With DFT-HSE06, we obtain for tetragonal ordered Zr0.5Ti0.5Ru2Sn (P4/mmm) a V/N of 15.8 Å³/atom.
Calculations on cubic LiCoBeSi (F-43m) with DFT-r2SCAN yield a V/N of 9.9 Å³/atom.
With HSEsol, we obtain for orthorhombic RhSiTe (Pbca) a V/N of 18.2 Å³/atom.
With r2SCAN+rVV10, we obtain for CdZnAs4 (F222) a V/N of 22.9 Å³/atom.
With DFT-r2SCAN, we obtain for tetragonal ordered Hg0.5Zn0.5Se (P4_122) a V/N of 27.6 Å³/atom.
With r2SCAN+rVV10, we obtain for monoclinic AgP3Se6 (C2) a V/N of 23.9 Å³/atom.
With DFT-PBEsol, we obtain for monoclinic Ti5O3N4 (C2/m) a V/N of 10.3 Å³/atom.
Calculations on rhombohedral La9Al5S21 (R3) with DFT-r2SCAN yield a V/N of 23.5 Å³/atom.
Calculations on triclinic RbTlCr2V6O16 (P1) with r2SCAN+U yield a V/N of 11.3 Å³/atom.
Calculations on orthorhombic RbLuF4 (Pmma) with DFT-r2SCAN yield a V/N of 17.8 Å³/atom.
Calculations on monoclinic LiGaO2 (Cm) with DFT-HSE06 yield a V/N of 10.7 Å³/atom. Measurements on LiGaO2 (Pna21) find a volume of 10.75 Å³/atom (diffraction).
With DFT-r2SCAN, we obtain for cubic SrO2 (Pa-3) a V/N of 15.9 Å³/atom. Experiment gives SrO2 (I4/mmm) a volume of 13.76 Å³/atom (diffraction).